formula	space group	system	experiment	method	remark	result
Ca4GeS5	I4, tetragonal	-	-	PBEsol	-	K_0 59 GPa
CaBa3O4	Cmmm, orthorhombic	-	-	rigid-ion Morse (force field)	-	volume 18.8 Å^3/atom
HfAg5	P4/mmm	-	-	MACE-MPA-0 (machine-learned potential)	-	volume 18.7 Å^3/atom
Ti2HfC2N	P3m1, trigonal	-	-	r²SCAN	-	product of resistivity and electron mean free path along the c direction 23.83 10⁻¹⁶ Ω m²
NaHf2N3	P-3m1	-0.5% biaxial strain in the (0001) plane	-	BLYP	without LO-TO splitting	highest-frequency Γ mode without LO–TO splitting 623 cm⁻¹
IrCoTi2La	Cmcm, orthorhombic	-	-	BEEF-vdW	-	volume 19.2 Å^3/atom
Pd2NiO4	Cmmm, orthorhombic	-	-	GAM	doubtful: the cell and its end members may not have kept one structure	E_mix (ref. Ni3O4 and Pd3O4, both Cmmm) -27.40 meV atom⁻¹
RbNiAsF6	P3	-	-	PBEsol+DMFT	-	long-time d-shell moment in the paramagnet (maximum over sites) 1.933 Bohr magnetons; largest unscreened (instantaneous) d-shell local moment 1.950 Bohr magnetons
Pb5SSe4	C2/m, monoclinic	-	-	HSE06	-	theoretical E_gap 0.79 eV
TaRhCo	P63/mmc	-1.5% biaxial strain in the (0001) plane	-	r²SCAN	without LO-TO splitting	highest-frequency Γ mode without LO–TO splitting 252 cm⁻¹
TiLaO	P4/nmm, tetragonal	-	-	PBEsol	-	volume 17.3 Å^3/atom
Bi2Ca5O2	P4/mmm, tetragonal	-	-	PBEsol	-	conduction-band effective mass 0.17 mₑ
FeMn4	I4/m	-	-	MEAM (force field)	not the ground state	elastic constant C44 62.42 GPa; Hill-averaged Poisson ratio 0.365; speed of sound (longitudinal, polycrystalline) 5.128 km/s; transverse sound velocity v_t of the polycrystalline aggregate 2.362 km/s; Θ_D (elastic) 342.8 K
Al8LaSc3	P3m1, trigonal	-	-	r2SCAN+SOC	-	volume 19.2 Å^3/atom
CsRbH2Cl4	I422	-	-	r²SCAN	without LO-TO splitting	highest-frequency Γ mode without LO–TO splitting 870 cm⁻¹
AlGa3N4	I-42m, tetragonal	-1.5% uniaxial strain along [001]	-	CHGNet 0.3.0 (machine-learned potential)	-	E_strained − E_unstrained 0.628 meV atom⁻¹; longitudinal stress in uniaxial tension (+) or compression (−) -1.361 GPa
IrCsS2	R-3m, rhombohedral	-	-	PBEsol	-	theoretical minimum vertical band gap 1.363 eV
AlGa2Hf	I4/mmm, tetragonal	-	-	PET-OMat-S (machine-learned potential)	-	lowest optical-branch frequency at the BZ center (negative for an imaginary mode) 84.96 cm⁻¹
AlGaNi2	P4/mmm, tetragonal	-	-	MACE-MPA-0 (machine-learned potential)	-	formation energy per atom -0.52 eV atom⁻¹
InCd2LiS4	I-42m, tetragonal	-	-	PBEsol	-	theoretical E_gap 1.63 eV
Ba2Al4Si3Sn	P-4m2	-	-	PBEsol+D3	-	formation energy per atom -0.28 eV atom⁻¹
PbMg3SeTe3	Pmm2	-	-	PET-MAD-S 1.6 (machine-learned potential)	-	volume 35.0 Å^3/atom
beta-aluminum titanate	Cmcm, orthorhombic	-	a = 3.593, b = 9.431, c = 9.637 Å (orthorhombic pseudobrookite type, powder, 300 K, Cmcm setting, time-of-flight neutron diffraction, on the paper's own axes), density 3.67 g/cm³ (orthorhombic, 298 K)	r²SCAN	-	lattice parameter a 3.592 Å; b lattice parameter 9.347 Å; c-axis lattice parameter 9.671 Å; mass density 3.720 g/cm³; mean NN distance 1.849 Å; minimum first-shell distance around O 1.828 Å
Zn2CdMgS4	R3m, rhombohedral	-	-	mBJ	-	theoretical E_gap 3.18 eV